MgGeO3 ilmenite, -2% [0001] uniaxial strain by HSE06 -> theoretical lowest direct bandgap 6.002 eV [experiment: unstrained MgGeO3 (Pbca): optical gap 5.68 eV (polycrystal, 295 K, diffuse reflectance)]
rhombohedral CaGa2TiO6 (space group R3) by vdW-DF-cx -> theoretical lowest direct bandgap 3.298 eV
cubic LaInF6 (space group Fm-3m), (001) plane strained biaxially by -1% by vdW-DF3-opt1 -> theoretical lowest direct bandgap 6.097 eV
hexagonal BaSiTeO6 (space group P-6c2) by HSE06 -> theoretical lowest direct bandgap 5.487 eV